Calculated properties

Zr4HfSe10 (Immm) was studied in LDA (remark: doubtful: it includes the strain energy of another functional's geometry), where its formation energy equals -1.06 eV/atom.
Within PBE, zinc-blende BP (F-43m) is found to have a formation energy of -0.43 eV/atom. When BP (F-43m) is measured, the formation enthalpy is -115 kJ/mol (give or take 0.024, from β-rhombohedral boron and white phosphorus, at 298 K, by fluorine combustion calorimetry).
MoSnTe4 (P3m1, trigonal) was studied in rVV10, where its formation energy equals 0.05 eV/atom.
Hf3Zr3Si2O16 (C2, monoclinic) was studied in PBEsol (remark: doubtful: it includes the strain energy of another functional's geometry), where its formation energy equals -3.41 eV/atom.